With DFT (PBE), we obtain for LuCr6Ge6 (P6/mmm, hexagonal) a lattice constant a of 5.086 Å and a lattice constant c of 8.293 Å. As measured, it has a = 5.151, c = 8.265 Å (single crystal, 295 K, single-crystal X-ray diffraction).
Calculations on gahnite (zinc aluminate) with DFT (r2SCAN) yield a lattice constant a of 8.081 Å, a density of 4.616 g/cm³, a mean distance to the nearest neighbour of 1.917 Å, a shortest distance from Zn to its first shell of neighbours of 1.950 Å and a longest distance from Zn to its first shell of neighbours of 1.950 Å. Measurements on it find a = 8.1 Å (H1_1 (spinel type), diffraction) and a density of 4.55 g/cm³ (gahnite, specific gravity of mineral).
With DFT (PBE), we obtain for Ti2VCN2 (P-3m1, trigonal) ([0001] axis strained uniaxially by -1.6%) (remark: doubtful) a lattice constant a of 3.006 Å, a lattice constant c of 7.207 Å, a density of 5.497 g/cm³, a mean distance to the nearest neighbour of 2.103 Å, a shortest distance from Ti to its first shell of neighbours of 2.123 Å and a longest distance from Ti to its first shell of neighbours of 2.129 Å.
With DFT (PBE), we obtain for titanium dioxide (P3121, trigonal) ([0001] axis strained uniaxially by +1.5%) a lattice constant a of 5.714 Å, a lattice constant c of 6.414 Å, a density of 2.193 g/cm³, a mean distance to the nearest neighbour of 1.822 Å, a shortest distance from O to its first shell of neighbours of 1.822 Å and a longest distance from O to its first shell of neighbours of 1.822 Å. When unstrained TiO2 (rutile, P42/mnm) is measured, the density is 4.2 g/cm³ (specific gravity).